| Compound | Symmetry | System | Theory | Remark | Result | lab value |
|---|---|---|---|---|---|---|
| ordered Sc0.5In0.5N | No. 160 | (0001)-plane biaxial strain: -1% | PET-MAD-S 1.6+D3(BJ) (machine-learned potential) | - | wavenumber of the lowest-lying optical phonon at the Brillouin zone centre (negative if imaginary) 101.5 cm-1; average κL at 300 K 64.98 W m-1 K-1; 300 K lattice thermal conductivity (LTC) transverse to the c axis 75.50 W m-1 K-1; c-axis κ_lat at 300 K 43.95 W m-1 K-1; Tr(κL)/3 at 300 K with zero isotopic mass variance 65.31 W m-1 K-1 | - |
| InGa3AsBi3 | Amm2 | - | MACE-MPA-0 (machine-learned potential) | - | wavenumber of the lowest-lying optical phonon at the Brillouin zone centre (negative if imaginary) 33.01 cm-1 | - |
| InGe2 | No. 12 | - | HISS | doubtful | wavenumber of the lowest-lying optical phonon at the Brillouin zone centre (negative if imaginary) 47.61 cm-1 | - |
| Bi2Mg2Ba2O | No. 194 | - | PET-OMat-S (machine-learned potential) | - | wavenumber of the lowest-lying optical phonon at the Brillouin zone centre (negative if imaginary) 30.57 cm-1; average κL at 300 K 1.972 W m-1 K-1; 300 K lattice thermal conductivity (LTC) transverse to the c axis 2.065 W m-1 K-1; c-axis κ_lat at 300 K 1.786 W m-1 K-1; Tr(κL)/3 at 300 K with zero isotopic mass variance 1.975 W m-1 K-1 | - |
| MgCsRbBrCl3 | No. 107 | (001)-plane biaxial strain: +1% | PET-OMAD-S (machine-learned potential) | - | wavenumber of the lowest-lying optical phonon at the Brillouin zone centre (negative if imaginary) 45.78 cm-1 | - |
| ordered Mo0.5W1.5Ta | No. 123 | - | PET-MAD-S 1.6 (machine-learned potential) | - | wavenumber of the lowest-lying optical phonon at the Brillouin zone centre (negative if imaginary) 72.80 cm-1 | - |
| GaZnCa | No. 194 | - | PET-OMAD-S (machine-learned potential) | - | wavenumber of the lowest-lying optical phonon at the Brillouin zone centre (negative if imaginary) 26.12 cm-1 | - |
| Ruddlesden-Popper TiSr2O4 | - | under +1.2% shear between [110] and [001] | r2SCAN+D3(BJ)-ATM | - | wavenumber of the lowest-lying optical phonon at the Brillouin zone centre (negative if imaginary) 119.8 cm-1; mean high-frequency relative permittivity 4.555; mean long-wavelength refractive index 2.134 | unstrained TiSr2O4 (I4/mmm): electronic permittivity = 4.5 (powder, infrared reflectivity fit) |